NaPr2NbO6 [P21/c]
functional: hybrid DFT (HSE06)
remark: 4f levels left out
theoretical band gap: 5.1 eV

Cs8Sm8Ge7SiSe32 [P1]
functional: HSEsol
remark: 4f levels left out
theoretical band gap: 2.6 eV

Ti2CuGa [P4/mmm]
functional: DFT (PBEsol)
theoretical band gap: 0.0 eV

ordered ZnSe0.5S0.5 [P-4m2]
functional: HSE06+D3
theoretical band gap: 2.9 eV

Mg2BaO3 [Immm]
functional: r2SCAN+rVV10
theoretical band gap: 3.7 eV

Ba2Y2O5 [C2/m]
functional: evGW0
theoretical band gap: 5.0 eV

Sc2GeO5 [C2/c]
functional: hybrid DFT (HSE06)
theoretical band gap: 6.2 eV

AlS [R3m]
functional: GW (G0W0 from r2SCAN)
theoretical band gap: 3.0 eV

wurtzite-derived Zn2PN3
functional: DD-RSH-CAM with spin-orbit coupling
theoretical band gap: 5.0 eV
lab value: band gap 4.2 eV (powder, N K-edge X-ray emission and absorption spectroscopy)

Li2GeN2 [I-42d]
functional: hybrid DFT (HSE06)
theoretical band gap: 4.4 eV

Sr3Co(CN)3 [P63/m]
functional: evGW0
theoretical band gap: 2.2 eV

Mg2SnO4 (magnesium orthostannate) [Pbam], start: r²SCAN
functional: GW (G0W0 from r2SCAN)
theoretical band gap: 5.8 eV